Rb2KTlI4 (rubidium potassium thallium iodide) in No. 10, +2.4% uniaxial strain along [100], other dimensions held | HSE06 hybrid DFT | calculated smallest direct gap: 4.318 eV
CsClF6 in No. 148, -1.6% biaxial strain in the (0001) plane | DD-RSH-CAM+SOC | calculated smallest direct gap: 6.968 eV
Be3Mg3S5Te in No. 156 | DFT (PBEsol) | calculated smallest direct gap: 1.700 eV
Si2N2O in No. 36, -0.5% uniaxial strain along [001] | r2SCAN meta-GGA | calculated smallest direct gap: 5.668 eV
Cd2ZnSe2Te in P3m1 | SCAN0 | calculated smallest direct gap: 2.232 eV
HgPSeS2 in No. 12 | DD-PBE0 | calculated smallest direct gap: 1.774 eV
In5AlP6 (indium aluminum phosphide) in No. 146 | PBE0 | calculated smallest direct gap: 2.478 eV
InAl3As4 (indium aluminum arsenide) in No. 215, -0.8% uniaxial strain along [001] | DFT (PBEsol) | calculated smallest direct gap: 1.288 eV
MgZn2SSe2 in No. 119 | DFT (PBEsol) | calculated smallest direct gap: 1.828 eV
Mg6BeSe3Te4 in R3m | mBJ | calculated smallest direct gap: 2.922 eV
GaSbSeTe2 in C2/m | HSE06+D3(BJ) (remark: doubtful: it relaxed to a cell whose proportions differ from the given one's by over 8%) | calculated smallest direct gap: 0.319 eV
HgIn2Se2Te2 in No. 5 | DD-r²SCANH | calculated smallest direct gap: 1.366 eV
NaCaCdSb in F-43m, on the lattice of NaCaCdBi | WC | calculated smallest direct gap: 0.247 eV
Ga4Te3Se3 in P1, at 6 GPa | DFT (PBEsol) | calculated smallest direct gap: 0.759 eV
Al2BP2As in No. 119, +1% uniaxial strain along [100] | M08-SO | calculated smallest direct gap: 3.808 eV
MgV2O6 (magnesium vanadium oxide) in No. 12, -2.4% biaxial strain in the (010) plane, other dimensions held | r2SCAN meta-GGA | calculated smallest direct gap: 3.128 eV
NaYPoTe in No. 166 | DSH | calculated smallest direct gap: 2.885 eV
Zn5STe4 in No. 44 | MS2 | calculated smallest direct gap: 1.247 eV
CaMgBiCl (calcium magnesium bismuth chloride) in No. 166 | rVV10 | calculated smallest direct gap: 1.108 eV
ScInO3 (scandium indium oxide) in No. 148 | DFT (PBEsol) | calculated smallest direct gap: 3.420 eV
Cu2CdTiS2Se2 in No. 42, on the lattice of Cu2ZnTiS2Se2 | MS0 | calculated smallest direct gap: 0.941 eV
CH5NO2 in Pc, at 3 GPa | DD-RSH-CAM | calculated smallest direct gap: 9.241 eV
ScTaO4 (scandium tantalum oxide) in No. 15, -1.2% biaxial strain in the (001) plane | HSE06 hybrid DFT | calculated smallest direct gap: 5.587 eV | energy relative to the unstrained cell: 2.295 meV/atom | mean in-plane stress, positive in tension: -2.924 GPa
Ga2O3 in Pbcn | DD-r²SCANH | calculated smallest direct gap: 5.576 eV; vs measured: Ga2O3 (β, C2/m): smallest direct gap 4.9 eV (ARPES)
HgGaBr4 in P-1, at 6 GPa | B1WC | calculated smallest direct gap: 3.353 eV
YGaP2 in P-4m2 | HSE06@PBE | calculated smallest direct gap: 1.332 eV
ScVO4 in P2/c, -2.4% uniaxial strain along [010] | r2SCAN meta-GGA | calculated smallest direct gap: 2.381 eV; vs measured: unstrained ScVO4 (I41/amd): optical gap 3.49 eV (77 K, lowest band of the luminescence excitation spectrum)
LiTlS (lithium thallium sulfide) in No. 156, +1.12% shear strain between [0001] and [1-100] | r²SCAN+D4 | calculated smallest direct gap: 2.359 eV
Ag2HgSnS3Se in Cm, +2% uniaxial strain along [010] | HSE06 hybrid DFT | calculated smallest direct gap: 0.856 eV | energy relative to the unstrained cell: 1.466 meV/atom | uniaxial stress, positive in tension: 0.955 GPa
Pb2Zn4S5Se in No. 160 | HSE06 hybrid DFT | calculated smallest direct gap: 1.544 eV
RbBiSeTe in No. 160 | HSEsol | calculated smallest direct gap: 1.919 eV
RbCd4P2Sb in No. 166, on the lattice of RbCd4P2As | HSE06 hybrid DFT | calculated smallest direct gap: 0.484 eV